| Crystal | Symmetry | System | experiment | Functional | Result |
|---|---|---|---|---|---|
| Na2LaAcO2N2H2 | P-3m1 | - | - | DFT-r2SCAN | density 5.34 g/cm³; cohesive energy 4.50 eV/atom |
| Ta8C7 | P-3m1 | rich: C | - | DFT-r2SCAN | surface energy of the lowest termination of the easiest face at the C-rich limit 2.28 J/m² |
| In2O3 (diindium trioxide) | P-3m1 | without spin polarization | In2O3 (R-3c): volume = 12.61 Å³/atom (diffraction) | r2SCAN+rVV10 | volume 14 Å³ per atom |
| Zr6TaIn3C6Bi2 | Pm | - | - | r2SCAN+rVV10 | density 8.23 g/cm³; energy above competing phases 15 meV/atom; cohesive energy 6.50 eV/atom; states at Fermi level 0.24 per eV per atom |
| Ga3AlO6 | R-3 | (0001) surface | - | DFT-r2SCAN | ionization energy 6.9 eV |
| K2ZnZrSe3S | Pm | - | - | DFT-r2SCAN | shear modulus 20 GPa; Young's modulus 52 GPa |
| KWO3 | P6_3/mmc | neutral O monovacancy (V(O)), O-rich conditions | - | DFT-r2SCAN | formation energy 5.2 eV |
| Ga2HfSe4 | P3m1 | - | - | DFT-HSE06 | magnetic moment 0.0 μB per atom |
| Pt2B(111) | Pnnm | - | - | DFT-r2SCAN | work function 5.5 eV |
| Cs2RaO2(0001) | R-3m | - | - | r2SCAN+rVV10 | ionization energy 1.5 eV |
| Fe12GeSi8Te3(001) | P4mm | slab: large | - | RPBE | adsorption energy of HCOO by RPBE -0.70 eV |
| Ba2ScGeO3 | P4/nmm | (001) surface | - | r2SCAN+rVV10 | surface energy 0.7 J/m² |
| Li10BaLa4Al4SiO20 | Cm | - | - | an estimate of Ce³⁺'s light (PBEsol ΔSCF and a learned potential's force constants, scaled to measurement) | estimated energy of Ce³⁺'s 5d-4f emission 2.85 eV |
| Ba2MgTeS2 | Pnma | - | - | DFT-HSE06 | calculated least direct gap 2.47 eV |
| Na3Mg2NbO6 | C2/m | - | - | DFT-PBEsol | magnetic moment 0.0 μB per atom |
| Hf19Os25Ga11 | Fmm2 | - | - | DFT-r2SCAN | density 16.66 g/cm³; energy above competing phases 3 meV/atom; cohesive energy 7.07 eV/atom; states at Fermi level 0.06 per eV per atom |
| K2LaIn3B4SbN4 | P3m1 | - | - | DFT-r2SCAN | volume 24 Å³ per atom |
| MgCd5Sn6As12 | C2 | - | - | DFT-HSE06 | volume 28 Å³ per atom |
| V5O12 | Pmmn | - | - | DFT-r2SCAN | formation energy -2.5 eV per atom |
| Na3LiDy4Pd24O32 | Imm2 | - | - | DFT-r2SCAN | volume 12 Å³ per atom |
| MoNiPd(031) | Pmmn | without spin polarization | - | DFT-r2SCAN | surface energy 2.4 J/m² |
| In2SeS2 | P-3m1 | - | - | DFT-HSE06 | calculated band gap 1.8 eV |
| RbCu2PaS4 | Cmcm | - | - | DFT-r2SCAN | volume 24 Å³ per atom |
| CsZr8W60Bi8 | P4/mmm | - | - | r2SCAN+rVV10 | magnetic moment 0.0 μB per atom |
| GeSiSb2As2 | Pbam | - | - | DFT-r2SCAN | volume 28 Å³ per atom |
| HgAl2O4 | Fd-3m | - | - | HSEsol | calculated band gap 3.0 eV |
| zinc-blende GaAs | F-43m | - | surface energy = 0.86 J/m² (zinc-blende, (110) face) | r2SCAN+rVV10 | elongation of the equilibrium shape 1; flatness of the equilibrium shape 1; share of the equilibrium shape on its main form of face 94 %; mean surface energy of the equilibrium shape 0.87 J/m²; formation energy of a 5 nm particle -0.281 eV per atom; sphericity of the equilibrium shape 0.92 |
| Nb3Ir5 | I4/mmm | - | - | DFT-r2SCAN | volume 15 Å³ per atom |
| Hf3Zr3Mo4N6S8Br4F2 | P1 | - | - | DFT-HSE06 | calculated least direct gap 2.24 eV |
| Bi8Ge6O23(O2) | P1 | - | - | DFT-HSE06 | calculated least direct gap 4.62 eV; calculated band gap with spin-orbit coupling 4.19 eV; density 6.81 g/cm³; energy above competing phases 43 meV/atom |
| Ni2P (dinickel phosphide) | Fm-3m | (110) surface plane | - | DFT-r2SCAN | adsorption energy of whole H2O in r2SCAN -0.39 eV |
| Ag8PbMg16CdGa6S32 | P1 | - | - | r2SCANh | calculated band gap with spin-orbit coupling 1.76 eV; density 3.48 g/cm³; energy above competing phases 33 meV/atom |